Calculations on Mo2WS6 [Cm, #8] with r2SCAN+D3(BJ) yield a mean spacing of the layers of 6.159 Å.
With mBEEF, we obtain for the (010) surface of Li3TaO4 [C2/m] (7.6 Å film) a theoretical band gap of 2.32 eV. As measured, bulk Li3TaO4 (alloy, Fm-3m) has a band gap of 4.65 eV.